| Formula | Symmetry | System | observed | Theory | Remark | Result |
|---|---|---|---|---|---|---|
| Ba$_{4}$La$_{2}$Cu$_{5}$TaO$_{14}$ | P4/mbm | (100) surface | - | DFT-PBEsol | - | work function Φ 4.88 eV |
| Ti$_{8}$Pt$_{8}$InSi$_{7}$ | F$\bar{4}$3m | - | - | DFT-PBEsol | - | V/N 17.0 A^3/atom |
| tetragonal germanium disulfide | I$\bar{4}$2d | - | GeS2 (P21/c): formation enthalpy -125 kJ/mol (at 298 K, by fluorine bomb calorimetry) | r2SCAN+rVV10 | - | formation energy -0.40 eV per atom |
| HgCd$_{3}$Se$_{8}$ | R$\bar{3}$ | - | - | r2SCAN+rVV10 | - | G 19 GPa; modulus of elasticity 50 GPa |
| Ru$_{2}$Ga$_{5}$Ge | Pnnm | - | - | DFT-PBEsol | - | K$_{0}$ 123 GPa |
| Ta7Mo5Os4 | P-43m | - | - | DFT-r2SCAN | - | ρ 16.17 g/cm^3; cohesive energy (E$_{coh}$) 7.65 eV per atom; D(E$_{F}$) 0.302 per eV per atom |
| Zr2PbB2 | P-6m2 | - | - | DFT-PBEsol | - | K$_{0}$ 150 GPa |
| titanium borate | C2/c | - | - | r2SCAN+U | the magnetic order is undecided | net magnetization 0.20 μB/atom |
| BaCuSeCl | P4/nmm | - | - | DFT-r2SCAN | - | net magnetization 0.00 μB/atom |
| TiTaN$_{2}$ | P4/mmm | - | - | DFT-r2SCAN | - | ρ 10.56 g/cm^3; energy above the convex hull of competing phases 154 meV per atom; cohesive energy (E$_{coh}$) 7.05 eV per atom; D(E$_{F}$) 0.42 per eV per atom |
| Na$_{7}$AsS$_{2}$ | I4/mmm | - | - | HSE06+D3 | - | V/N 21.0 A^3/atom |
| Ni$_{3}$W$_{7}$O$_{20}$ | C2/m | - | - | DFT-r2SCAN | - | largest atomic magnetic moment 1.60 μ_B; magnetisation μ$_{0M}$ 0.00 T; Fermi-level spin polarization magnitude 0.00 %; FM stabilisation energy against the most favourable competing order -8 meV per magnetic atom |
| Hg11TcTe4S8 | P1 | - | - | r2SCAN+rVV10 | - | V/N 28.1 A^3/atom |
| Ti$_{24}$N$_{31}$ | C2/m | - | - | DFT-r2SCAN | - | K$_{0}$ 158 GPa |
| Ti34N41 | Amm2 | - | - | DFT-r2SCAN | - | V/N 10.8 A^3/atom |
| IrPt$_{3}$Si$_{2}$ | Pmmm | (102) surface | - | DFT-r2SCAN | - | surface energy 1.87 J m-2 |
| HfTa$_{2}$B$_{2}$ | P4$_{2}$/mnm | - | - | DFT-r2SCAN | - | V/N 13.1 A^3/atom |
| TiPt$_{5}$Si | P4/mmm | - | - | DFT-PBEsol | - | ρ 16.62 g/cm^3; energy above the convex hull of competing phases -27 meV per atom; D(E$_{F}$) 0.19 per eV per atom |
| MnCoC | P2$_{1}$/c | (100) surface | - | DFT-r2SCAN | - | surface energy 1.64 J m-2 |
| KB$_{2}$C$_{4}$N | P1 | - | - | r2SCAN+rVV10 | - | ρ 1.99 g/cm^3; cohesive energy (E$_{coh}$) 6.59 eV per atom |
| rhodium germanide | Pnma | (111) surface | - | DFT-r2SCAN | - | work function Φ 4.44 eV |
| Ba$_{2}$Sr$_{4}$Al$_{3}$Sb$_{3}$O$_{18}$ | I4/mmm | - | - | DFT-r2SCAN | - | net magnetization 0.00 μB/atom |
| Ba$_{3}$Y$_{2}$H$_{12}$ | P4/mbm | - | - | DFT-HSE06 | - | theoretical smallest direct gap 3.77 eV; theoretical E$_{gap}$ with SO coupling 3.21 eV |
| Pd$_{3}$AuBi$_{2}$Sb$_{6}$ | R$\bar{3}$ | (10$\bar{1}$1) surface | - | RPBE | - | ΔE_O (RPBE) 1.11 eV; ΔE_OH* (RPBE) 0.37 eV; RPBE adsorption energy of O relative to that of OH 0.74 eV |
| Rb$_{2}$Cu$_{2}$TeS | Immm | - | - | DFT-r2SCAN | - | formation energy -0.70 eV per atom |
| MgGaAlSnN$_{4}$ | I$\bar{4}$ | - | - | DFT-HSE06 | - | theoretical smallest direct gap 2.92 eV |
| Sr$_{15}$SnW$_{8}$O$_{40}$ | P1 | - | - | r2SCANh | - | V/N 13.9 A^3/atom |
| Fe$_{3}$Al$_{2}$O$_{2}$N | I$\bar{4}$m2 | - | - | DFT-r2SCAN | - | ρ 4.92 g/cm^3; energy above the convex hull of competing phases 296 meV per atom; cohesive energy (E$_{coh}$) 5.33 eV per atom; D(E$_{F}$) 0.28 per eV per atom |
| BaCu2GeS4 | P3121 | - | band gap 2.49 eV (UV-vis diffuse reflectance) | DFT-HSE06 | - | theoretical bandgap energy 2.39 eV |
| ZrSnO$_{3}$ | R$\bar{3}$ | - | - | G0W0 from r2SCAN (with r2SCAN's spin-orbit coupling added) | - | theoretical minimum direct band gap (G0W0+SOC) 4.86 eV; theoretical ΔE$_{g}$ (direct minus fundamental, SOC-corrected G0W0) 0.95 eV |
| Cu24As7PoS31I | Cm | - | - | r2SCANh | - | ρ 4.70 g/cm^3 |
| TiSn$_{2}$O$_{4}$ | P4$_{2}$/mbc | - | band gap 1.5 eV (powder, surface photovoltage spectroscopy) | DFT-HSE06 | - | theoretical bandgap energy 1.99 eV |